According to SCAN, tetragonal Cs2CuBrCl6 in I4/mmm (+1.5% shear strain between [001] and [100]) has a computed lowest direct band-gap energy E_dir of 0.904 eV.
At the AM05 level, tetragonal Sc2VAsO8 in I-4 shows a computed lowest direct band-gap energy E_dir of 2.623 eV.
According to TM, hexagonal Mg4Nb2Se9 in P63/m has a computed lowest direct band-gap energy E_dir of 1.187 eV.
According to HSE03, trigonal InAl5P3Sb3 in P3m1 has a computed lowest direct band-gap energy E_dir of 0.157 eV.
According to hybrid DFT (HSE06), In5Ga2AlN8 in P3m1 has a computed lowest direct band-gap energy E_dir of 1.279 eV.
At the hybrid DFT (HSE06) level, trigonal Zr2Sn2PtSe10 in P3m1 shows a computed lowest direct band-gap energy E_dir of 1.480 eV.
At the MVS level, rhombohedral K3TaSeTe3 in R3m shows a computed lowest direct band-gap energy E_dir of 1.903 eV.
At the hybrid DFT (HSE06) level, triclinic Au5LaS4 in P-1 shows a computed lowest direct band-gap energy E_dir of 1.796 eV.
According to HSE06+D3(BJ), rhombohedral Mg2SnGeS6 in R3 has a computed lowest direct band-gap energy E_dir of 2.313 eV.
According to HSE06+D3(BJ), monoclinic C34H22S4 in C2/m has a computed lowest direct band-gap energy E_dir of 1.242 eV.
At the TM level, monoclinic PbSnO3 (lead metastannate) in C2/m (+1.5% biaxial strain in the (001) plane) shows a computed lowest direct band-gap energy E_dir of 2.241 eV. Measurements on unstrained PbSnO3 (Fd-3m) find a band gap of 2.8 eV (powder, UV-vis diffuse reflectance).
At the r2SCANh level, triclinic C6H6AlIO2 in P-1 (at 2 GPa) shows a computed lowest direct band-gap energy E_dir of 3.830 eV.
According to B3PW91, Sn3As4 in P-43m (at 2 GPa) has a computed lowest direct band-gap energy E_dir of 1.685 eV.
According to evGW@r2SCAN, rhombohedral Hg3Al2Se6 in R3 has a computed lowest direct band-gap energy E_dir of 1.660 eV.
According to HSE06@PBE, a sheet of In2SeS has a computed lowest direct band-gap energy E_dir of 2.440 eV.
At the B3PW91 level, monoclinic C2H12Ga2N2 in P21/c shows a computed lowest direct band-gap energy E_dir of 6.483 eV.